- AgInSrZn2(010) slab [Imm2], film 8.7 angstroms in thickness: BEEF-vdW work function 3.59 eV
- Ba3FeO6Sb2 [P-3m1], neutral V_Sb defect, 36-atom supercell, elemental reference states: DFT-r2SCAN (remark: not the ground state) formation energy -0.17 eV
- MoIr6Ga [P4/mmm]: PET-MAD-S 1.6 (machine-learned potential) shear modulus (Hill average) 145.0 GPa, Young's modulus (Hill average) 367.7 GPa, elastic constant C11 494.3 GPa, elastic constant C12 99.22 GPa, elastic constant C13 187.6 GPa, elastic constant C33 440.4 GPa
- Au4Ca5Ge(110) slab [P4/mmm], film 5.0 angstroms in thickness: PET-OMat-S (machine-learned potential) surface energy 0.50 J/m2
- Ca3InGa, (001) film, about 8 Å thick ({110} on the underlying tetragonal axes): HISS work function 3.27 eV
- Nb2Ta9(001) slab [C2/m], film 10.9 angstroms in thickness: v2-sregTM work function 3.84 eV
- Au6GaZn [C2/m], neutral V_Au defect (next to 8 Au, 2 Ga and 2 Zn), 32-atom supercell, elemental reference states: DFT-PBEsol formation energy 0.47 eV
- BaPtZn(11-20) slab [P-6m2], film 4.4 angstroms in thickness: DFT-PBEsol (remark: doubtful) density of states within about 0.2 eV of the Fermi level 0.399 states/eV per atom
- Nb2S(100) slab [C2/m], film 13.6 angstroms in thickness: PET-OMat-S (machine-learned potential) surface energy 0.95 J/m2
- Ba2BiCa2OP [I4mm], neutral V_P defect, 35-atom supercell, elemental reference states: DFT-HSE06 (remark: doubtful: it includes the strain energy of another functional's geometry) formation energy 3.87 eV
- Mn3P4Sc2Ti3 [Pmm2]: DFT-r2SCAN (remark: doubtful) density of states within about 0.4 eV of the Fermi level 0.515 states/eV per atom, spin polarisation near the Fermi level 0.95 %, largest spin moment on one atom 3.757 μB
- PbS2SeSn2(110) slab [Cmc21], film 17.0 angstroms in thickness: PET-MAD-S 1.6 (machine-learned potential) (remark: doubtful: the cells may differ in a second way, such as a distortion that only some of them made, so their differences needn't come from the stated change) surface energy 0.04 J/m2
- Cd2Hg4S5Te [P3]: DFT-HSE06 formation energy -0.38 eV/atom
- O5TiV2(001) slab [Cmcm], film 4.9 angstroms in thickness: HISS (remark: doubtful: this k-mesh is coarse for a metal) electron affinity 2.38 eV
- BaSe4TiZn(100) slab [P4/nbm], film 16.3 angstroms in thickness: DFT-HSE06 mean distance to the nearest neighbour 2.541 Å, distance between the film's outermost nuclei 15.14 Å, shortest distance between two atoms 2.378 Å
- Co3Si [I4/mcm]: HSEsol magnetic moment 1.18 μB/atom
- NaLuPd6O8 [Pm-3], neutral Pd vacancy, 32-atom cell: DFT-r2SCAN mean outward shift of the defect site's first shell of neighbours 0.074 Å, largest shift of a host atom 0.258 Å
- Pb3S2Sn2Te3 [Cm]: DFT-PBEsol lowest optical phonon at the zone centre (negative if imaginary) 28.86 cm⁻¹
- ordered TaSi0.5Ge1.5 [Amm2]: DFT-HSE06 volume 15.6 Å³/atom
- AlNaP2Se6, neutral Al_Na defect in a sheet, supercell size: 40 atoms: HISS calculated widest gap near the Fermi level 2.632 eV
- BaCa3Pd, film, in (10-10) orientation,, approximately 14 Å thick, indexed in the ordered unit cell, with Sr on the outermost Ba sites: DFT-PBEsol work function 2.73 eV
- Mo4Nb5(110) slab [I4/mmm], film 6.8 angstroms in thickness: DFT-PBEsol surface energy 2.80 J/m2
- FeV2 [P-3m1]: DFT (LDA) (remark: doubtful: it includes the strain energy of another functional's geometry) formation energy -0.17 eV/atom
- IrCo [Pnma], (001) surface, 10.3 Å film: HISS (remark: doubtful: it includes the strain energy of another functional's geometry) surface energy 1.25 J/m2
- SrCr2As2 [I4/mmm], neutral Sr vacancy, 25-atom cell, from the pure elements: DFT-r2SCAN (remark: not the ground state) formation energy 2.44 eV
- strontium selenate [I41/a]: MACE-MPA-0 (machine-learned potential) volume 14.7 Å³/atom [lab value: SrSeO4 (P21/c): volume = 14.52 Å³/atom (diffraction)]
- fcc elemental iron, Ge_Fe defect, 1 out of 27: DFT-PBEsol (remark: doubtful) substitution energy -0.75 eV
- Y2RhCoC [P4/mmm], neutral Co vacancy, 30-atom cell, from the pure elements: DFT-PBEsol formation energy 3.19 eV
- orthorhombic indium(II) sulfide, Cr_In defect, 1 out of 16: DD-RSH-CAM net spin moment of the cell 3 μB, largest spin moment on one atom 3.042 μB
- GeSbTa(100) slab [P4/nmm], film 5.6 angstroms in thickness: PET-OMAD-S (machine-learned potential) surface energy 1.66 J/m2
- Al5Hf3HgNb6 [Pmc21], two widely spaced dopants: DFT-PBEsol density of states within about 0.4 eV of the Fermi level 0.733 states/eV per atom, interaction energy of the pair (negative for attraction) -0.024 eV
- Nb2CSe2, N substituting for C in a sheet, 1 in 9: SG4 work function 4.89 eV